Simulation summary

Mg₂AgAuO₄ in Cmmm by r2SCAN => bulk elastic modulus 145 GPa
Sc2In3GaN6 in C2/m by PET-OMAD-S (machine-learned potential) => bulk elastic modulus 180 GPa
ordered Mg₀.₅Cd₀.₅Te₀.₅S₀.₅ in Cm by r2SCAN => bulk elastic modulus 48 GPa
Hf₂Ta₂GaSi in C2 by r2SCAN => bulk elastic modulus 174 GPa
Ga₂AlAs₂Sb in Imm2 by SevenNet-0+D3(BJ) (machine-learned potential) => bulk elastic modulus 59 GPa
ZrTiPd in P4/mmm by PBEsol => bulk elastic modulus 143 GPa
Y₂CoInGa in Cm by PET-OMat-S (machine-learned potential) => bulk elastic modulus 67 GPa
Ta5Ru in C2/m by MACE-MPA-0 (machine-learned potential) => bulk elastic modulus 253 GPa
AlIn2Si3C3N3 in P31m by r2SCAN => bulk elastic modulus 190 GPa
MnNi₅ in P6̄2m by PBEsol => bulk elastic modulus 201 GPa
manganese aluminate spinel in Fd3̄m by HSE06 (remark: not the ground state; doubtful: two programs disagree under PBEsol) => bulk elastic modulus 202 GPa; vs measured: bulk modulus 200 GPa (single crystal, Brillouin scattering)
Zr₃GaN in Cmcm by MACE-MPA-0 (machine-learned potential) => bulk elastic modulus 147 GPa
LaZnGe in Cmcm by PBEsol => bulk elastic modulus 80 GPa
ordered Ag₂Te₀.₅S₂.₅ in I4/m by PET-OMat-S (machine-learned potential) => bulk elastic modulus 58 GPa
BaCaMn4Bi4 in Pm by PBEsol (remark: not the ground state) => bulk elastic modulus 44 GPa
Rb₂PdH₄ in P4₂/mnm by SevenNet-l3i5 (machine-learned potential) => bulk elastic modulus 16 GPa